Calculations on KInSn2 (space group Cmcm, #63) with r2SCAN meta-GGA yield a net moment of 0.00 μB/atom. With a learned potential, which relaxed it where DFT didn't, we obtain for Ta2Ni2Ir5Te (space group I4/mmm, #139) a volume, as a learned potential alone relaxes it of 15.62 Å³ per atom, a formation energy, as a learned potential alone relaxes it of -0.505 eV per atom and an energy above rivals, as a learned potential alone relaxes it of 67 meV per atom. With GGA-PBE, we obtain for Zr3N4 (space group C2/m, #12) a volume of 15.4 Å³/atom. In experiments on Zr3N4 (I-43d), the volume is 10.94 Å³/atom (diffraction). With r²SCAN+rVV10, we obtain for Ba2ReO4 (space group I4/mmm, #139) an energy of formation of -2.56 eV/atom.